{"formula": "GeSiO4", "sg": "Cmmm, orthorhombic", "case": "(100) surface, 12.3 Å film", "xc": "LDA", "E_vac − E_CBM [eV]": 5.85}
{"formula": "α-As2Te3", "case": "sheet, 2 layers", "xc": "PBE+D3(BJ)", "conduction-band effective mass [m_e]": 0.07}
{"formula": "MoN", "sg": "P6_3/mmc, hexagonal", "case": "(11-20) surface, 7.0 Å film", "xc": "LDA", "calculated VBM–CBM gap [eV]": 0.00, "experimental value": "bulk MoN (phase not stated): band gap 0 eV (a metal, no gap)"}
{"formula": "InGa2P2As", "sg": "Imm2, orthorhombic", "case": "(010) surface, 8.0 Å film", "xc": "PET-MAD-S 1.6 (machine-learned potential)", "E_surf [J m⁻²]": 0.72}
{"formula": "Ag3Al", "sg": "Pmmn, orthorhombic", "case": "(100) surface, 9.2 Å film", "xc": "PBEsol", "remark": "doubtful", "density of states N(E) averaged over approximately E_F ± 0.2 eV [states/eV per atom]": 0.319}
{"formula": "Bi3SbTe6", "case": "neutral tellurium vacancy (VTe) (site 1 of 6) in a sheet, 20-atom cell", "xc": "PBE", "ionization energy [eV]": 4.79}
{"formula": "Ca4IBr7", "sg": "Cm, monoclinic", "xc": "PBEsol", "hole effective mass (harmonic mean over directions) [m_e]": 1.467, "formation energy referenced to the Pnnm phases of CaBr2 and CaI2 [meV/atom]": 4.812}
{"formula": "TlPbI3", "sg": "Cmcm", "case": "(110) surface, 17.5 Å film", "xc": "PBEsol", "E_vac − E_CBM [eV]": 3.69}
{"formula": "TaNbAsP", "sg": "Imm2, orthorhombic", "case": "(010) surface, 6.8 Å film", "xc": "PBE", "workfunction [eV]": 4.66}
{"formula": "ZrTiN2", "sg": "P3m1, trigonal", "xc": "r2SCAN", "a-axis length [Å]": 3.069, "c [Å]": 5.305}
{"formula": "TiMoN", "sg": "P3m1, trigonal", "case": "(11-20) surface, 4.5 Å film", "xc": "PBEsol", "E_surf [J m⁻²]": 2.84}
{"formula": "Li2GeO3", "sg": "Cmc21", "case": "(100) surface, 4.8 Å film", "xc": "RPBE", "remark": "doubtful: it includes the strain energy of another functional's geometry", "E_surf [J m⁻²]": 0.45}
{"formula": "K2NaSbS4", "sg": "I-42m, tetragonal", "xc": "r2SCAN", "hole effective mass (harmonic mean over directions) [m_e]": 1.450, "Voigt–Reuss–Hill shear modulus [GPa]": 7.39, "VRH-averaged elastic modulus E [GPa]": 19.73, "highest zone-center phonon frequency of the computed cell [cm^-1]": 369.4, "VRH Poisson's ratio": 0.336, "polycrystalline longitudinal sound velocity [km/s]": 3.317}
{"formula": "Sc3InGa2N6", "sg": "C2/m", "xc": "PET-OMAD-S (machine-learned potential)", "atomic volume [Å³ per atom]": 10.8}
{"formula": "Y2C electride", "sg": "R-3m", "case": "(11-20) surface, 3.6 Å film", "xc": "LDA", "workfunction [eV]": 2.85, "experimental value": "Y2C (R-3m): work function 2.9 eV (polycrystal, photoelectron spectroscopy)"}
{"formula": "Mo3WSi8", "sg": "Immm, orthorhombic", "case": "(010) surface, 3.9 Å film", "xc": "rSCAN", "remark": "doubtful: it includes the strain energy of another functional's geometry", "E_surf [J m⁻²]": 2.44}